{"compound": "TiTaCu₂", "space_group": "Pmmm", "method": "DFT (PBEsol)", "volume [Å³ per atom]": 14.1}
{"compound": "Mg₂PtPd", "space_group": "I4/mmm", "method": "DFT (PBEsol)", "volume [Å³ per atom]": 15.4}
{"compound": "NiPt₂Au₉", "space_group": "C2/m", "method": "DFT-LDA", "volume [Å³ per atom]": 15.9}
{"compound": "Ag₃PdNi", "space_group": "P2/m", "method": "DFT (PBEsol)", "volume [Å³ per atom]": 14.9}
{"compound": "zinc-blende Si₀.₅Ge₀.₅", "method": "rSCAN", "volume [Å³ per atom]": 21.4}
{"compound": "Lu₄S₂TeSeH₄", "space_group": "C2/m", "method": "PET-OMAD-S (machine-learned potential)", "volume [Å³ per atom]": 15.0}
{"compound": "Si₄C₃Ge", "space_group": "Pmm2", "system": "at 6 GPa", "method": "SevenNet-0 (machine-learned potential)", "volume [Å³ per atom]": 12.1}
{"compound": "GaBP₂", "space_group": "R3m", "system": "+1% biaxial strain in the (0001) plane", "method": "PET-OMAD-S+D3(BJ) (machine-learned potential)", "volume [Å³ per atom]": 15.4}
{"compound": "Rb2Sb2STeSe2", "space_group": "P1", "method": "PET-OMAD-S (machine-learned potential)", "volume [Å³ per atom]": 36.2}
{"compound": "ordered Hf₀.₅Ti₀.₅Si₂C₃", "space_group": "Cm", "method": "DFT (r2SCAN)", "volume [Å³ per atom]": 11.6}
{"compound": "CsPbO6I", "space_group": "P312", "method": "PBE0+SOC", "volume [Å³ per atom]": 19.3}
{"compound": "Ruddlesden-Popper Ba₂SnO₄", "system": "-0.5% uniaxial strain along [001]", "method": "mBEEF", "volume [Å³ per atom]": 16.5, "lab value": "unstrained Ba2SnO4 (I4/mmm): volume 16.17 Å³/atom (diffraction)"}